{"formula": "CdZn₄S₂Te₃(112̄0) surface", "sg": "R3m", "case": "6.2 Å thick", "xc": "DFT-PBEsol", "electron affinity [eV]": 3.70}
{"formula": "NaSr₂Ta₃O₉", "sg": "P3̄m1", "case": "neutral Ta vacancy (site 2 of 2), 30-site supercell", "xc": "DFT-PBEsol", "density of states within about 0.4 eV of the Fermi level [states/eV per atom]": 0.389}
{"formula": "C54 TiSi2", "sg": "Fddd", "xc": "PBEsol+DMFT", "largest lasting moment of a d shell in the paramagnet [μB]": 0.065, "largest instantaneous moment of a d shell [μB]": 1.637}
{"formula": "MnCd15As32", "sg": "I222", "xc": "DFT-HSE06", "lattice constant a [Å]": 11.37, "lattice constant b [Å]": 11.40, "lattice constant c [Å]": 18.78}
{"formula": "Mg₄RhPd₂Ag", "sg": "R3̄m", "case": "neutral Ag-on-Pd antisite, 32-atom cell, μ_i = μ_i(pure element)", "xc": "revTPSS", "remark": "doubtful: it includes the strain energy of another functional's geometry", "formation energy [eV]": 0.96}
{"formula": "WRh3", "sg": "P63/mmc", "case": "Si substituting for Rh, 1 in 18", "xc": "r2SCAN+rVV10", "remark": "doubtful: it includes the strain energy of another functional's geometry", "substitution energy [eV]": 0.02}
{"formula": "Sc₅Pt₄Zn(110) surface", "sg": "P4/mmm", "case": "9.4 Å thick", "xc": "DFT-r2SCAN", "work function [eV]": 3.70}
{"formula": "Mn₄AuC₂As(112̄0) surface", "sg": "P6̄m2", "case": "7.4 Å thick", "xc": "DFT-HSE06", "magnetic moment [μB/atom]": 1.67}
{"formula": "K₂CaSnO₄", "sg": "P2/m", "xc": "ωB97X", "calculated widest gap near the Fermi level [eV]": 8.506, "calculated gap between filled and empty levels [eV]": 8.506}
{"formula": "CaZr₄Zn₅", "sg": "P4/mmm", "xc": "DFT (LDA)", "remark": "doubtful: it includes the strain energy of another functional's geometry", "formation energy [eV/atom]": -0.26}
{"formula": "AuZn₅(010) surface", "sg": "P2₁/m", "case": "8.0 Å thick", "xc": "DFT-r2SCAN", "density of states within about 0.2 eV of the Fermi level [states/eV per atom]": 0.259}
{"formula": "Sn₄Ge₄SeSTe₆", "sg": "Pm", "xc": "DFT-r2SCAN", "remark": "doubtful: it includes the strain energy of another functional's geometry", "formation energy [eV/atom]": -0.15}
{"formula": "Mg₅Zn₃", "sg": "C2/m", "case": "Sn substituting for Zn (next to 8 Mg and 4 Zn), on 1 of 12 sublattice sites", "xc": "TM", "density of states within about 0.4 eV of the Fermi level [states/eV per atom]": 0.346}
{"formula": "YCu11Zn", "sg": "P-1", "case": "neutral Cu vacancy (next to 10 Cu), 26-atom cell", "xc": "DFT-HSE06", "density of states within about 0.4 eV of the Fermi level [states/eV per atom]": 0.289}
{"formula": "CuPAsN", "sg": "C2", "xc": "PET-MAD-S 1.6 (machine-learned potential)", "volume [Å³/atom]": 14.7}
{"formula": "Ca₂CuO₂Cl₂(100) surface", "sg": "I4/mmm", "case": "9.6 Å thick", "xc": "r2SCAN+D3(BJ)", "remark": "doubtful: it includes the strain energy of another functional's geometry", "surface energy [J/m2]": 1.14}
{"formula": "Sr₂B₂S₅", "sg": "P1", "case": "neutral Sr vacancy (10-fold site), 36-atom cell, μ_i = μ_i(pure element)", "xc": "vdW-DF2", "remark": "doubtful: it includes the strain energy of another functional's geometry", "formation energy [eV]": 7.37}
{"formula": "BaCaZnSb₂", "sg": "Cmc2₁", "case": "neutral Zn vacancy, 30-site supercell", "xc": "DFT-r2SCAN", "mean outward shift of the defect site's first shell of neighbours [Å]": 0.085, "largest shift of a host atom [Å]": 0.251}
{"formula": "Ti₄CuGa₅", "sg": "P4/m", "xc": "GAM", "remark": "doubtful: it includes the strain energy of another functional's geometry", "formation energy [eV/atom]": -0.54}
{"formula": "Ga7Te10", "sg": "R32", "case": "Co substituting for Te (site 2 of 5), 1 in 20", "xc": "DFT-HSE06", "calculated widest gap near the Fermi level [eV]": 0.927, "calculated gap between filled and empty levels [eV]": 0.927, "net spin moment of the cell [μB]": 1, "largest spin moment on one atom [μB]": 1.490}
{"formula": "TiCo(100) surface", "sg": "Pnma", "case": "7.8 Å thick", "xc": "DFT-r2SCAN", "density of states within about 0.2 eV of the Fermi level [states/eV per atom]": 0.840}
{"formula": "InAlSb₂(112̄0) surface", "sg": "R3m", "case": "6.7 Å thick", "xc": "PET-OMat-S+D3(BJ) (machine-learned potential)", "surface energy [J/m2]": 0.62}
{"formula": "Rb₂GeBr₂I₂(001) surface", "sg": "I4/mmm", "case": "9.1 Å thick", "xc": "TM", "electron affinity [eV]": 3.37}
{"formula": "Bi₃SbS₆", "case": "(110) slab, ~8 Å thick, indexed on the ordered crystal's axes", "xc": "HSEsol", "calculated band gap [eV]": 1.23}
{"formula": "Bi₂SbSe₃", "sg": "P3̄m1", "case": "neutral Bi interstitial, 36-atom cell, μ_i = μ_i(pure element)", "xc": "HSE06+D3(BJ)", "remark": "doubtful: it includes the strain energy of another functional's geometry", "formation energy [eV]": 1.49}
{"formula": "Sr4TiRuO8", "sg": "Cmmm", "xc": "BEEF-vdW", "density of states within about 0.4 eV of the Fermi level [states/eV per atom]": 0.251, "spin polarisation near the Fermi level [%]": -95.00, "largest spin moment on one atom [μB]": 1.367}
{"formula": "Zr₃NbC₂N₂", "sg": "P6̄m2", "case": "neutral C vacancy, 32-site supercell", "xc": "DFT-HSE06", "density of states within about 0.4 eV of the Fermi level [states/eV per atom]": 0.236}
{"formula": "Tl₃TaS₄", "sg": "I4̄3m", "case": "Hg substituting for Tl, on 1 of 12 sublattice sites", "xc": "SCAN+rVV10", "calculated widest gap near the Fermi level [eV]": 1.447, "calculated gap between filled and empty levels [eV]": 0.337, "expt.": "undoped Tl3TaS4 (I-43m): band gap 2.7 eV (optical absorption edge)"}
{"formula": "Cd2Sn4Zn2O7N", "sg": "Cm", "case": "middle pair", "xc": "B3LYP", "remark": "doubtful: it includes the strain energy of another functional's geometry", "interaction energy of the pair (negative for attraction) [eV]": -1.220}
{"formula": "BiSbSe₂Te", "sg": "R3m", "xc": "r2SCAN+D3(BJ)", "calculated smallest direct gap [eV]": 0.789, "expt.": "BiSbSe2Te (tetradymite solid solution, R-3m): band gap 0.3 eV (77 K, scanning tunneling spectroscopy)"}
{"formula": "CoPt2Pd2", "sg": "I4/mmm", "case": "(110) surface, 5.7 Å film", "xc": "DFT-HSE06", "magnetic moment [μB/atom]": 0.77}
{"formula": "CsCl-type NpAs(110) surface", "sg": "Pm3̄m", "case": "12.1 Å thick", "xc": "DFT-PBEsol", "work function [eV]": 3.79}